First-principles data

HSE06 hybrid DFT gives intermetallic Pd4AuSn [C2/m] a DOS near E_F (about ±0.2 eV) of 0.296 states/eV per atom. WC predicts that SrCuAsF [P4/nmm] has a DOS near E_F (about ±0.2 eV) of 0.382 states/eV per atom. r2SCAN meta-GGA gives the hafnium zirconium nitride HfZr2N [C2] (under uniaxial strain of +1% in the [100] direction) a DOS near E_F (about ±0.2 eV) of 0.452 states/eV per atom, an E_strain of 1.041 meV atom⁻¹ and a σ_uniaxial (tensile > 0) of 1.793 GPa. DFT (PBEsol) predicts that the titanium copper carbide Ti2Cu2C [R-3m] has a DOS near E_F (about ±0.2 eV) of 0.556 states/eV per atom, a modulus of rigidity (Hill average) of 53.39 GPa, a Young's modulus (Voigt–Reuss–Hill average) of 142.6 GPa, an elastic stiffness coefficient c11 of 229.2 GPa, an elastic stiffness coefficient c12 of 74.29 GPa and an elastic stiffness coefficient c13 of 123.1 GPa. SCAN+rVV10 gives the strontium ruthenium nickel oxide SrRuNiO6 [P312] a DOS near E_F (about ±0.2 eV) of 0.415 states/eV per atom, a spin polarisation of the electronic states near the Fermi level of 100 % and a maximum local spin moment of 1.345 μB. HSE03+SOC predicts that ordered Zr0.5Ti0.5Te2 [P2/m] (ε = -3% along [001], all other strain components zero) (remark: doubtful) has a DOS near E_F (about ±0.2 eV) of 0.245 states/eV per atom. DFT (PBEsol) gives In3BN2P2 [P-4m2] a DOS near E_F (about ±0.2 eV) of 0.121 states/eV per atom. r2SCAN meta-GGA predicts that MgMn2Au3 [P4/mmm] (remark: not the ground state) has a DOS near E_F (about ±0.2 eV) of 0.394 states/eV per atom, a spin polarisation of the electronic states near the Fermi level of -29.72 % and a maximum local spin moment of 4.295 μB. r²SCAN+rVV10 gives ScGe2InSe5 [P3m1] a DOS near E_F (about ±0.2 eV) of 0.275 states/eV per atom. r²SCAN+rVV10 predicts that Ag3Zn [I4/mmm] has a DOS near E_F (about ±0.2 eV) of 0.259 states/eV per atom and a mean carrier speed at the Fermi energy of 14.04 10⁵ m/s. Experiment gives ZrN (Fm-3m) a plasma energy of 8.07 eV (film, 295 K, Drude-Lorentz fit to published optical spectra) and a plasma energy of 7.35 eV (film, 295 K, Drude-Lorentz fit to published optical spectra). DFT (PBEsol) gives rock-salt ZrN (ε = +3% along [111], all other strain components zero) a DOS near E_F (about ±0.2 eV) of 0.335 states/eV per atom, a mean carrier speed at the Fermi energy of 9.852 10⁵ m/s, a directionally averaged bare plasma frequency of 8.547 eV, an in-plane Drude plasma frequency of 8.571 eV, an unscreened plasma frequency along c of 8.498 eV and a ρ_0λ averaged over transport directions of 6.947 10⁻¹⁶ Ω m². r²SCAN+SOC predicts that TiNbMn2 [P4/mmm] has a DOS near E_F (about ±0.2 eV) of 0.555 states/eV per atom, a maximum local spin moment of 0.838 μB and a maximum absolute local orbital moment of 0.013 μB. AM05 gives La2Al3C [Imm2] a DOS near E_F (about ±0.2 eV) of 0.521 states/eV per atom. SCAN+rVV10 gives intermetallic LaYAgZn [P4mm] (remark: doubtful: the cell isn't fully relaxed) a DOS near E_F (about ±0.2 eV) of 0.830 states/eV per atom and a mean carrier speed at the Fermi energy of 3.219 10⁵ m/s. HSE06 hybrid DFT predicts that RhPdZnGa [F-43m] has a DOS near E_F (about ±0.2 eV) of 0.338 states/eV per atom and a mean carrier speed at the Fermi energy of 6.458 10⁵ m/s. WC predicts that intermetallic Pt2NiRu5 [I4/mmm] has a DOS near E_F (about ±0.2 eV) of 1.292 states/eV per atom. r2SCAN meta-GGA predicts that the yttrium magnesium silicide YMg2Si2 [C2/m] has a DOS near E_F (about ±0.2 eV) of 0.396 states/eV per atom, a directionally averaged bare plasma frequency of 4.916 eV and a ρ_0λ averaged over transport directions of 15.08 10⁻¹⁶ Ω m². WC gives SrMg2PtCd [I4mm] (on the lattice of SrMg2PtIn) a DOS near E_F (about ±0.2 eV) of 0.509 states/eV per atom. HSE06 hybrid DFT predicts that intermetallic PdNi [Pm-3m] has a DOS near E_F (about ±0.2 eV) of 0.616 states/eV per atom, a spin polarisation of the electronic states near the Fermi level of -78.46 % and a maximum local spin moment of 1.160 μB. MS0 gives TaRuRhGa [F-43m] (on the lattice of ZrRuRhGa) a DOS near E_F (about ±0.2 eV) of 1.021 states/eV per atom and a mean carrier speed at the Fermi energy of 2.261 10⁵ m/s. DFT-LDA gives the calcium nickel silver silicide CaNiAgSi2 [I-4m2] (in the CaNiCuSi2 lattice) a DOS near E_F (about ±0.2 eV) of 0.480 states/eV per atom. DFT (PBEsol) gives intermetallic TaAl [I4_1/amd] a DOS near E_F (about ±0.2 eV) of 0.584 states/eV per atom, a mean carrier speed at the Fermi energy of 4.861 10⁵ m/s, a directionally averaged bare plasma frequency of 4.972 eV, an in-plane Drude plasma frequency of 4.255 eV, an unscreened plasma frequency along c of 6.162 eV and a ρ_0λ averaged over transport directions of 10.79 10⁻¹⁶ Ω m². HSE06 hybrid DFT gives the magnesium gold nitride Mg2AuN [R3m] a DOS near E_F (about ±0.2 eV) of 0.111 states/eV per atom. r²SCAN+D3(BJ)+SOC predicts that the zirconium titanium vanadium oxide Zr2Ti3VO2 [Imm2] (under uniaxial strain of -1.2% in the [010] direction) has a DOS near E_F (about ±0.2 eV) of 0.578 states/eV per atom, an E_strain of 1.699 meV atom⁻¹ and a σ_uniaxial (tensile > 0) of -3.070 GPa. TM predicts that ZrNb2Se4Te2 [P3m1] has a DOS near E_F (about ±0.2 eV) of 0.610 states/eV per atom. r²SCAN+D3(BJ) gives WRh [Pmma] a DOS near E_F (about ±0.2 eV) of 0.709 states/eV per atom and a mean carrier speed at the Fermi energy of 5.246 10⁵ m/s. DFT-LDA gives rhombohedral Bi [R-3m] (under biaxial strain of -1.6% in the (11-20) plane) a DOS near E_F (about ±0.2 eV) of 0.091 states/eV per atom. HSE12s predicts that intermetallic Rh2Co3Ni [C2/m] (under uniaxial strain of -1% in the [001] direction) has a DOS near E_F (about ±0.2 eV) of 0.271 states/eV per atom, a spin polarisation of the electronic states near the Fermi level of -1.41 %, a maximum local spin moment of 2.556 μB, an E_strain of -0.607 meV atom⁻¹ and a σ_uniaxial (tensile > 0) of 0.644 GPa. r2SCAN meta-GGA gives the magnesium tantalum carbide MgTa2C [P6_3/mmc] a DOS near E_F (about ±0.2 eV) of 0.319 states/eV per atom. revTPSS predicts that intermetallic MgCu4In [F-43m] has a DOS near E_F (about ±0.2 eV) of 0.455 states/eV per atom. DFT-LDA predicts that La4NAsSb2 [P2/m] has a DOS near E_F (about ±0.2 eV) of 0.281 states/eV per atom. DFT (PBEsol) gives intermetallic ZrIr2Zn [P4/mmm] (under biaxial strain of +0.75% in the (110) plane) a DOS near E_F (about ±0.2 eV) of 0.229 states/eV per atom, a mean carrier speed at the Fermi energy of 5.737 10⁵ m/s, an E_strain of 2.191 meV atom⁻¹ and an avg. in-plane stress (+ = tension) of 3.131 GPa.